[r2SCAN+D4] CsZnBiF6 (P312) (remark: without LO-TO splitting): highest zone-center phonon frequency = 438 cm⁻¹
[PET-OMat-S (machine-learned potential)] HfZrIn (P4/nmm) (remark: without LO-TO splitting): highest zone-center phonon frequency = 174 cm⁻¹
[CHGNet 0.3.0+D3(BJ) (machine-learned potential)] CuGaI4 (I-4) (remark: doubtful: it relaxed to a cell whose proportions differ from the given one's by over 8%; without LO-TO splitting): highest zone-center phonon frequency = 167 cm⁻¹
[DFT-LDA] Cs2AuCl (Cmcm) (remark: without LO-TO splitting): highest zone-center phonon frequency = 154 cm⁻¹
[SevenNet-0 (machine-learned potential)] SrNi2P2 (I4/mmm) (remark: without LO-TO splitting): highest zone-center phonon frequency = 321 cm⁻¹
[DFT (PBEsol)] HfZrCN (Pmn21) (remark: without LO-TO splitting): highest zone-center phonon frequency = 606 cm⁻¹
[PET-OMat-S (machine-learned potential)] Sn2SiC (P3m1), +1% uniaxial strain along [0001] (remark: without LO-TO splitting): highest zone-center phonon frequency = 480 cm⁻¹
[MACE-MPA-0 (machine-learned potential)] ordered HfSn0.5Si0.5O4 (Cmm2) (remark: without LO-TO splitting): highest zone-center phonon frequency = 791 cm⁻¹
[r2SCAN+D3(BJ)] ZnN6 (P21/c), ε_biax = +0.5% in the (100) plane (remark: doubtful: the differences between the cells may be largely numerical noise or rounding; without LO-TO splitting): highest zone-center phonon frequency = 2282 cm⁻¹
[DFT-LDA] Zr3In (P63/mmc) (remark: without LO-TO splitting): highest zone-center phonon frequency = 207 cm⁻¹
[HSE06 hybrid DFT] beta-Bi2Ti4O11, +2% biaxial strain in (001), no Poisson relaxation (remark: without LO-TO splitting): highest zone-center phonon frequency = 894 cm⁻¹
[DFT (PBEsol)] Ti3Ta3Al2C4 (P-3m1) (remark: without LO-TO splitting): highest zone-center phonon frequency = 674 cm⁻¹
[r2SCAN+D3(BJ)-ATM] LaSbO4 (I41/a) (remark: without LO-TO splitting): highest zone-center phonon frequency = 742 cm⁻¹
[PET-MAD-S 1.6 (machine-learned potential)] WGa (Cmcm) (remark: without LO-TO splitting): highest zone-center phonon frequency = 271 cm⁻¹
[PET-OMat-S (machine-learned potential)] CuAl4 (R-3m) (remark: without LO-TO splitting): highest zone-center phonon frequency = 322 cm⁻¹
[rVV10] WOCl4 (I4), ε_biax = +1% in the (001) plane (remark: without LO-TO splitting): highest zone-center phonon frequency = 765 cm⁻¹
[PET-OMat-S (machine-learned potential)] Ti2RuSi2 (Immm), ε_biax = -0.8% in the (001) plane (remark: without LO-TO splitting): highest zone-center phonon frequency = 513 cm⁻¹
[r2SCAN meta-GGA] Ba2Ag (P-3m1) (remark: without LO-TO splitting): highest zone-center phonon frequency = 89 cm⁻¹
[DFT (PBEsol)] ordered Sc0.5Ga0.5N (R-3m), ε_[0001] = +1%, uniaxial (remark: without LO-TO splitting): highest zone-center phonon frequency = 632 cm⁻¹
[r2SCAN meta-GGA] LaPtGa3 (I4mm) (remark: without LO-TO splitting): highest zone-center phonon frequency = 215 cm⁻¹
[DFT-LDA] AlB3P2Bi2 (Cmm2) (remark: without LO-TO splitting): highest zone-center phonon frequency = 700 cm⁻¹
[optB88-vdW] CuI (C2/m) (remark: without LO-TO splitting): highest zone-center phonon frequency = 231 cm⁻¹ [experiment: CuI (zinc blende (gamma), F-43m): highest zone-centre phonon = 133.3 cm⁻¹ (single crystal, 10 K, first-order Raman scattering)]
[PET-OMAD-S (machine-learned potential)] In4BSb5 (Imm2), +1% biaxial strain in (001), no Poisson relaxation (remark: without LO-TO splitting): highest zone-center phonon frequency = 509 cm⁻¹
[r2SCAN meta-GGA] hexagonal Co2Ge (P63/mmc) (remark: without LO-TO splitting): highest zone-center phonon frequency = 322 cm⁻¹
[DFT (PBEsol)] MoPd6Al (P4/mmm) (remark: without LO-TO splitting): highest zone-center phonon frequency = 244 cm⁻¹
[HISS] Nb2CSb (P63/mmc), keeping the Hf2CSb lattice (remark: without LO-TO splitting): highest zone-center phonon frequency = 579 cm⁻¹
[vdW-DF2] Lu3RhNi2 (P4/mmm) (remark: without LO-TO splitting): highest zone-center phonon frequency = 139 cm⁻¹
[DFT (PBEsol)] ZnAs2 (Pna21) (remark: without LO-TO splitting): highest zone-center phonon frequency = 271 cm⁻¹
[rVV10] TiSnPtSe6 (P3m1), ε_biax = +3.6% in the (0001) plane (remark: without LO-TO splitting): highest zone-center phonon frequency = 225 cm⁻¹
[HSE06 hybrid DFT] GeTaSi2C3Sn (Cm) (remark: without LO-TO splitting): highest zone-center phonon frequency = 788 cm⁻¹
[r2SCAN meta-GGA] Ag2UO4 (I4/mmm) (remark: doubtful: two programs disagree under PBEsol; without LO-TO splitting): highest zone-center phonon frequency = 719 cm⁻¹
[r2SCAN meta-GGA] NiAs-type ScTe (P63/mmc) (remark: without LO-TO splitting): highest zone-center phonon frequency = 212 cm⁻¹